DFT results

crystal & symmetry & case & functional & remark & magnetic moment [μB/atom] & experiment \\
\hline
O'3-sodium nickelate(100) surface & C2/m, monoclinic & film 7.5 angstroms in thickness & LDA & - & 0.25 & - \\
Mn$_{9}$Ag$_{2}$IrN$_{3}$ & P$\bar{3}$m1, trigonal & - & GGA-PBE & - & 1.98 & - \\
TiVS4 & P2/m & sheet, 2 layers & PBE+D3(BJ) & - & 0.08 & - \\
CoCu$_{2}$(100) surface & I4/mmm, tetragonal & film 4.9 angstroms in thickness & GGA-PBEsol & - & 0.56 & - \\
MnCoFe$_{4}$O$_{8}$ & F$\bar{4}$3m, cubic & - & GGA-PBEsol & - & 0.86 & Co0.5Mn0.5Fe2O4 (Fd-3m): saturation moment per atom 0.53 μB (nanostructure, 4.2 K, VSM to 12 T) \\
tantalum mononitride & - & (10$\bar{1}$0)-cut slab, ca. 8 Å thick, outermost tantalum exchanged for vanadium & GGA-PBE & - & 0.28 & - \\
L12 TiCo$_{3}$(111) surface & - & film 4.1 angstroms in thickness & GGA-PBEsol & doubtful & 0.76 & - \\
K$_{2}$MgCrF$_{6}$ & I4/mmm, tetragonal & - & LDA & - & 0.40 & - \\
CuNi$_{3}$I$_{8}$ & C2/m, monoclinic & two-dimensional structure, number of layers: 1 & LDA & - & 0.45 & - \\
CsRbNi$_{2}$Cl$_{6}$ & P$\bar{6}$m2, hexagonal & - & r²SCAN & - & 0.40 & - \\
HfVO$_{4}$ & I$\bar{4}$m2, tetragonal & - & PW91 & - & 0.16 & - \\
MnFeCo(100) surface & I4mm, tetragonal & film 5.6 angstroms in thickness & r²SCAN & - & 2.76 & - \\
Ag & - & (0001) film, about 7 Å thick, with Ni for the outermost Ag & RPBE & - & 0.43 & - \\
TiCo & Pm$\bar{3}$m, cubic & - & GGA-PBE & not the ground state & 0.43 & - \\
La$_{6}$TiVO$_{12}$ & P$\bar{6}$2m, hexagonal & - & WC & - & 0.12 & - \\
Cu3Au-type MnNi$_{3}$ & - & - & GGA-PBE & - & 1.22 & saturation moment per atom 1.1 μB (Cu3Au(L1_2) type, ordered, extrapolated to 0 K, highest reported value) \\
L12 Ni$_{3}$Fe(111) surface & - & film 4.0 angstroms in thickness & GGA-PBE & - & 1.16 & - \\
Ni & Fm-3m & (111) surface, 4.0 Å film & GGA-PBE & - & 0.71 & - \\
FeNbTe$_{3}$ & P2$_{1}$/m, monoclinic & - & LDA & - & 0.34 & - \\
CoPd(001) surface & C2/m, monoclinic & film 17.5 angstroms in thickness & r²SCAN & - & 1.17 & - \\
Ni$_{2}$MnGa & I4/mmm, tetragonal & - & vdW-DF-C09 & - & 1.00 & Ni2MnGa (Fm-3m): saturation moment per atom 1.04 μB \\
Mn$_{2}$GaAl & Pmmm, orthorhombic & - & PW91 & - & 1.25 & - \\
V$_{2}$ClF$_{2}$Br$_{3}$ & - & two-dimensional structure & r²SCAN & - & 0.50 & - \\
TiAg$_{3}$(111) surface & Pm$\bar{3}$m, cubic & film 4.7 angstroms in thickness & LDA (VWN) & - & 0.32 & - \\